First-principles data

Experiment gives C14H8Fe2N6O4S4 (P-1) at ambient pressure a volume of 12.81 Å³/atom (273 K, diffraction). rVV10 predicts that C14H8Fe2N6O4S4 (P-1) (at 8 GPa) has a V/N of 9.8 Å³ per atom.

PBEsol gives GaAl$_3$P$_3$Bi (R3m) a bulk modulus B of 71 GPa.

r2SCAN predicts that TaAsSe (P4/nmm) has an E$_{form}$ of -0.25 eV per atom.

r2SCAN gives VTiO$_3$ (Pm$\bar{3}$m) (remark: not the ground state) a density of states within about 0.2 eV of the Fermi energy of 0.340 states/eV per atom, a near-E$_F$ spin polarization of 85.74 % and a highest spin magnetic moment among all atomic sites of 1.603 μB.

MACE-MPA-0 (machine-learned potential) gives Co$_5$Ti (F$\bar{4}$3m) (+1.5% biaxial strain parallel to (001)) a strain energy E$_s$ of 4.452 meV per atom and a mean in-plane stress σ$_∥$ (positive = tensile) of 3.877 GPa.

LDA gives BaCaMg4Bi4 (Cmme) a theoretical E$_g$ of 0.00 eV.

rMGGAC gives RbIBr$_2$ (R$\bar{3}$m) a theoretical E$_g$ of 2.89 eV.

r2SCAN+D4+SOC predicts that C$_{10}$H$_6$Te$_2$ (P$\bar{1}$) (-1.2% biaxial strain parallel to (001)) has an electron band mass of 1.78 m_0.

PBEsol gives MgC2 (P42/mnm) (+1.5% biaxial strain in the (100) plane) (remark: doubtful) a direction-averaged hole mass m$_h$ (harmonic mean) of 1.426 m_0.

HSE06 predicts that Sb$_4$N$_6$S (Pnnm) has a calculated density of 4.193 g/cc, a ⟨d$_{NN}$⟩ of 1.976 Å, an a-axis lattice constant of 6.959 Å, a cell parameter along the b axis of 8.411 Å, a c-axis lattice parameter of 8.161 Å and a S-site bond length averaged over the 2 nearest neighbours of 2.378 Å.

HSE06 predicts that Cu$_6$MnTa (P4/mmm) (at the lattice parameters of TaMnNi$_6$) has a theoretical E$_g$ of 0.00 eV.

r2SCAN gives AgZn5 (Cmmm) (-1.2% biaxial strain in the (001) plane) a longest Zn–neighbour distance in the first coordination sphere of 2.787 Å and an out-of-plane strain ε$_⊥$ for the (001) orientation of 1.174 %.

PBEsol predicts that Zn$_5$Pb$_3$S$_6$Te$_2$ (P3m1) has an E$_{form}$ of -0.46 eV per atom.

PET-MAD-S 1.6 (machine-learned potential) predicts that Cs4AuI2Cl (P-1) has a bulk modulus B of 10 GPa.

PBEsol+DMFT gives Cu$_2$GdO$_4$ (I4$_1$/a) (remark: 4f levels left out) a theoretical E$_g$ of 0.00 eV.

r2SCAN gives Ru$_2$SrBaO$_6$ (Imm2) a longest Sr–neighbour distance in the first coordination sphere of 3.097 Å.